GaGeSb2 in R-3m by HSE06 => lowest optical phonon at the zone centre (negative if imaginary) 84.39 cm⁻¹
trigonal Ta5Mo in P-3m1, trigonal by PBEsol (remark: without LO-TO splitting) => highest zone-center phonon 202 cm-1
orthorhombic Mg2PbSnTe4 in Pmm2, orthorhombic by LDA => formation energy -0.56 eV/atom
hexagonal CuSn in P6/mmm, hexagonal by vdW-DF2 => volume 22.8 Å³/atom [measured: CuSn (P63/mmc): volume 19.33 Å³/atom (diffraction)]
ZrPtGe in F-43m by HSE06 => elastic constant C44 86.91 GPa, Poisson's ratio (Hill average) 0.309, longitudinal speed of sound in a polycrystal 5.037 km/s, transverse speed of sound in a polycrystal 2.648 km/s, elastic Debye temperature 327.9 K
tetragonal MgZnGe2P4 in I-4, tetragonal by HSE06 => calculated smallest direct gap 2.091 eV
rhombohedral Mg2Co3Ga in R-3m, rhombohedral, biaxially strained by -2% in the (0001) plane by HSE06 => magnetic moment 0.98 μB/atom
AlAsSiS in P3m1 by rev-vdW-DF2 => formation energy -0.53 eV/atom
HfZrSiP in R3m by PBEsol => bulk modulus 132 GPa
hexagonal CdTe, biaxially strained by +3% in the (11-20) plane by LDA => volume 34.2 Å³/atom [measured: unstrained CdTe (F-43m): volume 34.01 Å³/atom (diffraction)]
monoclinic Ga4N3Sb in Pm, monoclinic by r2SCAN => density of states within about 0.2 eV of the Fermi level 0.172 states/eV per atom
H2SeCl in P1, at 4 GPa by r²SCAN0 => calculated smallest direct gap 4.368 eV
triclinic Ag4Zn2Si2Se3S5 in P1, triclinic by SCAN (remark: doubtful: it includes the strain energy of another functional's geometry) => formation energy -0.52 eV/atom
cubic Sc4Au4SnGe3 in P-43m, cubic by HSE06 (remark: doubtful: it includes the strain energy of another functional's geometry) => energy of mixing from ScAuSn and ScAuGe in the F-43m structure 11.36 meV/atom
tetragonal Cs2TiBr5I in I4mm, tetragonal by r2SCAN (remark: doubtful) => electron effective mass 2.29 m_e
tetragonal ZrTaFe2 in P4/mmm, tetragonal by HISS => calculated band gap 0.00 eV
LiNbO2 in P63/mmc, +1.6% biaxial strain in the (11-20) plane by PET-OMat-S (machine-learned potential) => energy relative to the unstrained cell 4.275 meV/atom, mean in-plane stress, positive in tension 4.285 GPa
monoclinic Sc3BrCl2I6 in Cm, monoclinic by PET-OMat-S+D3(BJ) (machine-learned potential) => highest zone-centre vibration of the computed cell 420.2 cm⁻¹, energy of mixing from ScBrI2 and ScClI2 in the Cm structure 0.061 meV/atom
orthorhombic TiAg2Au in Fmmm, orthorhombic by LDA (remark: doubtful: it includes the strain energy of another functional's geometry) => energy of mixing from TiAu3 and TiAg3 in the I4/mmm structure 3.232 meV/atom
YTaO4 in P4/nbm by HSE06 => formation energy -3.38 eV/atom [measured: YTaO4 (M' monoclinic, P2/c): formation enthalpy -2067 kJ/mol (powder, 298 K, oxide melt solution calorimetry with literature oxide enthalpies)]
Ca3Hg2P4 in C2/m by HSE12s+SOC => volume 22.2 Å³/atom
tetragonal BeAg2TiSe4 in I-4, tetragonal, under 1 GPa pressure by PBEsol => lowest optical phonon at the zone centre (negative if imaginary) 24.68 cm⁻¹, mean electronic relative permittivity 10.54, long-wavelength refractive index (mean over directions) 3.246
cubic Hf3TaC in Pm-3m, cubic by MACE-MPA-0 (machine-learned potential) => volume 18.0 Å³/atom
tetragonal HfWO4 in I41md, tetragonal by r2SCAN => density of states within about 0.4 eV of the Fermi level 0.356 states/eV per atom